Computed values

| formula | symmetry | case | theory | remark | result | lab value |
|---|---|---|---|---|---|---|
| Al₃AsSb₂ | Cc, #9 | - | PET-OMat-S (machine-learned potential) | - | G_VRH 31.71 GPa; E_VRH 79.43 GPa; highest Γ-point phonon frequency of the simulation cell 327.3 cm^-1; ΔE relative to the Imm2 configuration -2.272 meV/atom; ν_VRH 0.253; Vickers hardness HV from an empirical formula 4.788 GPa | - |
| SiGeO4 | I41md | +2% uniaxial strain along [001] | r²SCAN | - | average volume per atom 9 Å^3/atom | - |
| CuMnSb | I4̄m2, #119 | (100) plane strained biaxially by +2% | GGA-PBE | - | average volume per atom 19 Å^3/atom | - |
| Cr6PGe5 | R32 | - | SevenNet-l3i5 (machine-learned potential) | doubtful: it relaxed to a cell whose proportions differ from the given one's by over 8% | G_VRH 51.91 GPa; E_VRH 125.5 GPa; elastic stiffness coefficient c11 105.2 GPa; elastic stiffness coefficient c12 33.07 GPa; elastic stiffness coefficient c13 56.83 GPa; elastic stiffness coefficient c33 177.8 GPa | - |
| ScIn₃Al₂N₆ | Cm, #8 | - | GGA-PBEsol | - | average volume per atom 13 Å^3/atom | - |
| Sr2PtTeO6 | I4/m | - | GGA-PBEsol | - | ρ 7.386 g/cm³; average nearest-neighbour interatomic distance 2.154 Å; length of lattice vector a 5.683 Å; c lattice constant 8.268 Å; average distance from the Pt site to its 6 nearest neighbors 2.042 Å | - |
| InGa₂PAs₂ | P3m1, #156 | -3.6% [11̄00] uniaxial strain | GFN1-xTB (tight binding) | - | average volume per atom 24 Å^3/atom | - |
| BiFeO₃ | R3c, #161 | P = 5 GPa | CHGNet 0.3.0 (machine-learned potential) | - | average volume per atom 12 Å^3/atom | BiFeO3 (R3c) at ambient pressure: volume 12.46 Å³/atom (298 K, diffraction) |
| Na₂Be₃S₄ | P6̄m2, #187 | - | GGA-PBEsol | - | G_VRH 19.11 GPa; E_VRH 49.16 GPa; elastic stiffness coefficient c11 123.4 GPa; elastic stiffness coefficient c12 40.63 GPa; elastic stiffness coefficient c13 9.83 GPa | - |
| Hg₆SeS₂Te₃ | P31m, #157 | - | Stillinger-Weber (force field) | - | average volume per atom 30 Å^3/atom | - |
| beta-CrPO₄ | - | (001) in-plane biaxial strain of +3%, no out-of-plane cell relaxation | rSCAN | not the ground state | magnetic moment per atom 0.5 μB/atom | - |
| Tl₂CrO₂F | P3̄m1, #164 | - | PBE+U | - | largest on-site spin moment 3.040 Bohr magnetons | - |
| Fe₂Ni | P3̄m1, #164 | - | MEAM (force field) | - | average volume per atom 12 Å^3/atom | - |
| ScInGa₂Se₆ | P3̄m1, #164 | - | LDA | doubtful: it includes the strain energy of another functional's geometry | formation energy from the elements -0.7 eV/atom | - |
| 3C-Ag | - | - | GGA-PBEsol | - | average volume per atom 17 Å^3/atom | volume 17.06 Å³/atom (diffraction) |
| fluorite-type NiSi₂ | - | +1% [111] uniaxial strain | LDA | - | average volume per atom 13 Å^3/atom | unstrained NiSi2 (Fm-3m): volume 13.17 Å³/atom (diffraction) |